Q: What does r²SCAN give for Au6 Sr2 Zn3 [R3̄c]?
A: The lightness (L*) is 84, the a* value is -2, the b* value is 2 and the metric chroma C*ab is 3.

As measured, USb (Fm-3m) has a volume of 29.85 Å³/atom (diffraction).
Q: What does r2SCAN+rVV10 give for uranium monoantimonide [R3̄m]?
A: The cell volume per atom is 31.0 A^3/atom.

Q: What does r²SCAN give for B1 Pd6 [C2/c]?
A: The ε′(633 nm) is -8.0 and the Im(ε) at 633 nm is 18.

Q: What does r²SCAN give for Mn1 Pd12 Sn3 [P4/mmm]?
A: The manganese electric field gradient (Vzz) is 0.00 ×10²¹ V/m².

Q: What does r²SCAN give for La2CeSi2 [P4/mbm]?
A: The theoretical band gap is 0.00 eV.

Task: estimate the r²SCAN result for Li14 N6 O3 P2 [P3̄].
Answer: C15 -8.5 GPa

Task: estimate the r2SCAN+rVV10 result for In1 Na2 Sb1 Se4 [P2/m].
Answer: electron effective mass m* 0.34 m0

Q: What does r²SCAN give for Eu1 Tl3 [Pm3̄m]?
A: The ε′(633 nm) is -20 and the Im(ε) at 633 nm is 12.

Q: What does r2SCAN+U+rVV10 give for Ba1 Cl8 Ge2 Mn1 [P1̄]?
A: The electron effective mass m* is 0.86 m0.

Task: estimate the HSE result for angelellite (Fe4O3(AsO4)2) [P-1].
Answer: theoretical band gap 3.39 eV

Q: What does r²SCAN give for Eu1 K1 O8 W2 [C2/c]?
A: The net magnetization is 0.00 μ_B/atom.

Q: What does r²SCAN give for ZnSiP [C2/m]?
A: The energy above the convex hull is 91 meV per atom, the cohesive energy is 3.35 eV atom⁻¹ and the ρ is 3.63 g/cm3.